Simulation summary

We ran PBEsol on zinc-blende tin carbide and found that its longitudinal speed of sound in a polycrystal is 6.085 km/s, its transverse speed of sound in a polycrystal is 3.596 km/s and its elastic Debye temperature is 471.2 K.

When monoclinic W4SeTe7 (Cm) is calculated with rVV10, the formation energy is -0.02 eV per atom.

We ran PBEsol on the (110) surface plane of tetragonal Rb2BrI (P4/mmm) (10.6 Å film) and found that its mean distance to the nearest neighbour is 3.466 Å, its distance between the film's outermost nuclei is 7.356 Å and its shortest distance between two atoms is 3.361 Å.

We ran PBE+D3(BJ) on a nanosheet of monoclinic W2S3Se (P2/m) (2 layers) and found that its mean distance to the nearest neighbour is 2.428 Å, its height between the outermost atoms is 9.467 Å and its mean spacing of the layers is 6.259 Å.

When a neutral Se vacancy (next to 3 Ga) in trigonal InGaSSe (P3m1) (32-atom cell, from the pure elements) is calculated with PBE+D3(BJ), the formation energy is 2.94 eV.

We ran LDA+U on rhombohedral GeCrTe3 (R-3) and found that its largest spin moment on one atom is 3.450 μB. In experiments on GeCrTe3 (R-3), the ordered moment is 3 μB (layered van der Waals crystal, ferromagnetic, single crystal, for Cr, 10 K, magnetization).

We ran SevenNet-l3i5 (machine-learned potential) on orthorhombic FeNiB2 (Pmn2_1) (remark: doubtful: it relaxed to a cell whose proportions differ from the given one's by over 8%) and found that its formation energy is -0.32 eV per atom.

We ran MACE-MPA-0 (machine-learned potential) on orthorhombic TaTiRu2 (Pmma) and found that its volume is 15.2 Å³ per atom.

When the (010) surface of NbW (Cmmm) (20.5 Å film) is calculated with WC (remark: doubtful: it includes the strain energy of another functional's geometry), the surface energy is 2.92 J/m².

When the (100) surface plane of tetragonal MgIn3 (I4/mmm) (11.5 Å film) is calculated with PET-OMat-S (machine-learned potential), the surface energy is 0.41 J/m².

When Al3PAsSb (P3m1) is calculated with PBEsol, the formation energy is -0.32 eV per atom.

When rhombohedral In15SnSb12As4 (R3m) is calculated with PBE, the lattice constant a is 18.52 Å and the lattice constant c is 11.31 Å.

We ran PBEsol on tetragonal SnSSe (I4_1md) and found that its lattice constant a is 7.485 Å and its lattice constant c is 10.60 Å.

When PdZn (R-3m) is calculated with PBEsol, the lattice constant a is 2.861 Å, the lattice constant c is 11.99 Å, the density is 10.07 g/cm³, the mean distance to the nearest neighbour is 2.592 Å and the mean distance from Pd to its 12 nearest neighbours is 2.726 Å.

We ran rev-vdW-DF2 on Zn substituting for Sb in BiSbSeTe2 (R3m) (1 in 7) and found that its calculated widest gap near the Fermi level is 0.302 eV and its calculated gap between filled and empty levels is 0.000 eV.

We ran GW (G0W0 from PBE) on cubic Tl3VSe4 (I-43m) and found that its calculated band gap is 2.43 eV.

When the (001) surface plane of monoclinic gallium niobate (GaNbO4) (C2/m) (18.9 Å film) is calculated with r²SCAN, the electron affinity is 3.48 eV.

When the (0001) surface plane of 4H-silver (4.7 Å film) is calculated with SCC-DFTB (tight binding) (remark: doubtful: the k-mesh, or the interpolation on it, may be too coarse), the surface energy is 1.04 J/m². Measurements on Ag (Fm-3m) find a mean surface energy of 1.14 J/m² (crystal-vapor).

When substitutional Ge on the Sb site (site 3 of 5) in monoclinic Ga4AlSb5 (Cm) (1 in 15) is calculated with PBEsol, the calculated gap between filled and empty levels is 0.000 eV.

When the (010) surface plane of monoclinic Zn2SSe (Cm) (7.8 Å film) is calculated with PBE0@PBE, the calculated smallest direct gap is 4.189 eV.

We ran PBE+D3 on the (110) surface plane of tetragonal silver indium selenide (6.4 Å film) and found that its electron affinity is 4.02 eV.

When CaSnSiO5 (C2/c) is calculated with SevenNet-0 (machine-learned potential), the formation energy is -2.54 eV per atom.

When the (110) surface plane of B2 WMo (9.0 Å film) is calculated with EAM (force field), the surface energy is 2.39 J/m².

When substitutional Sn on the In site (next to 4 As) in trigonal In2GaAs2Sb (P3m1) (25% Sn) is calculated with LAK, the density of states within about 0.4 eV of the Fermi level is 0.173 states/eV per atom.